{"formula": "Bi2OSr4", "sg": "#107", "xc": "DFT-HSE06", "computed min. direct gap [eV]": 1.61}
{"formula": "CsTiF5", "sg": "P4/m", "xc": "DFT-HSE06", "computed min. direct gap [eV]": 6.43}
{"formula": "AlF6LiNa2", "sg": "#142", "xc": "PBE0", "computed min. direct gap [eV]": 9.80, "mass per unit volume [g/cm³]": 2.67}
{"formula": "Mg5N3O3Ta", "sg": "#8", "xc": "r2SCAN+rVV10", "computed min. direct gap [eV]": 1.57}
{"formula": "CMg2N4Sn", "sg": "#119", "xc": "DFT-HSE06", "computed min. direct gap [eV]": 3.17, "mass per unit volume [g/cm³]": 3.55, "energy relative to competing phases [meV per atom]": 62}
{"formula": "BaPtSe6", "sg": "R-3", "xc": "DFT-HSE06", "computed min. direct gap [eV]": 1.42}
{"formula": "double perovskite cesium sodium lanthanum chloride", "xc": "DFT-HSE06", "computed min. direct gap [eV]": 6.52}
{"formula": "WMnSb", "sg": "F-43m", "xc": "DFT-HSE06", "computed min. direct gap [eV]": 0.90}
{"formula": "AlInSi2Te6", "sg": "#146", "xc": "r2SCAN+rVV10", "computed min. direct gap [eV]": 1.20}
{"formula": "GaPSi", "sg": "#4", "xc": "DFT-HSE06", "computed min. direct gap [eV]": 2.35, "mass per unit volume [g/cm³]": 3.26}
{"formula": "Cl3GeH3O", "sg": "#146", "xc": "DFT-HSE06", "computed min. direct gap [eV]": 4.18}
{"formula": "ZrGeTe4", "sg": "Cmc21", "xc": "DFT-HSE06", "computed min. direct gap [eV]": 0.86, "computed band gap in the presence of spin-orbit coupling [eV]": 0.63, "experiment": "optical gap = 0.5 eV (roughly, an indirect gap, at room temperature, from a Tauc plot, on bulk flakes)"}
{"formula": "Ag2Cl4Zn", "sg": "#121", "xc": "r2SCAN+rVV10", "computed min. direct gap [eV]": 2.70}
{"formula": "antimony sulfobromide", "sg": "#62", "xc": "HSE06+D3", "computed min. direct gap [eV]": 2.55, "mass per unit volume [g/cm³]": 5.13, "energy relative to competing phases [meV per atom]": -38, "experiment": "band gap = 2.22 eV (SbSI type), density = 4.94 g/cm³ (298 K, X-ray)"}
{"formula": "TlGeBr2Cl", "sg": "Cm", "xc": "DFT-HSE06", "computed min. direct gap [eV]": 1.37}
{"formula": "bismuth sulfoiodide", "sg": "#59", "xc": "HSE06+D3", "computed min. direct gap [eV]": 1.78, "mass per unit volume [g/cm³]": 6.20, "energy relative to competing phases [meV per atom]": 78, "experiment": "BiSI (Pnma): smallest direct gap = 1.63 eV (room-temperature photoluminescence peak), density = 6.87 g/cm³ (298 K, X-ray)"}
{"formula": "β-magnesium arsenide", "xc": "DFT-HSE06", "computed min. direct gap [eV]": 1.77, "experiment": "Mg3As2 (cubic, Ia-3): band gap = 2.6 eV"}
{"formula": "Hg2BeSnS4", "sg": "I-42m", "xc": "DFT-r2SCAN", "computed min. direct gap [eV]": 1.44}
{"formula": "orthorhombic silicon disulfide", "sg": "#72", "xc": "DFT-HSE06", "computed min. direct gap [eV]": 4.11}
{"formula": "PO2", "sg": "Fdd2", "xc": "DFT-HSE06", "computed min. direct gap [eV]": 4.75, "mass per unit volume [g/cm³]": 2.16, "energy relative to competing phases [meV per atom]": 81, "experiment": "PO2 (phase not stated): density = 2.54 g/cm³ (single crystal, 296 K)"}
{"formula": "vanadyl phosphate", "sg": "#129", "xc": "r2SCAN+rVV10", "computed min. direct gap [eV]": 1.98}
{"formula": "Br6In2Zr", "sg": "#225", "xc": "DFT-HSE06", "computed min. direct gap [eV]": 3.54}
{"formula": "HfS5SeZr", "sg": "#6", "xc": "HSE06+D3", "computed min. direct gap [eV]": 1.81, "mass per unit volume [g/cm³]": 5.29, "energy relative to competing phases [meV per atom]": 1}
{"formula": "CaIr2P2", "sg": "#154", "xc": "DFT-HSE06", "computed min. direct gap [eV]": 0.72}